r²SCAN run on CaPd3O4 in Pm-3n finished: B0 = 184 GPa
r2SCAN+rVV10 run on Cs2HfF6 in P-3m1 finished: B0 = 30 GPa
r²SCAN run on kagome FeSn, (30-31) slab finished: work function = 4.3 eV [expt.: FeSn (hexagonal kagome (alternating Fe3Sn and Sn2 layers), P6/mmm): work function = 4.1 eV (film, (0001) face, secondary electron cut-off photoemission)]
r2SCAN+D4 run on uzonite (As4S5) finished: volume = 26 Å^3/atom [expt.: volume = 25.17 Å³/atom (diffraction)]
HSE06 run on thenardite (Na2SO4) finished: computed bandgap energy = 7.1 eV
r2SCAN+rVV10 run on MgCd3S4 in Pmn21, (100) slab finished: surface formation energy = 0.6 J m-2
r²SCAN run on Hf5Al3 in P63/mcm finished: formation energy from the elements = -0.3 eV per atom
PBEsol run on ZrCoGa5 in P4/mmm, (113) slab, no spin finished: work function = 4.3 eV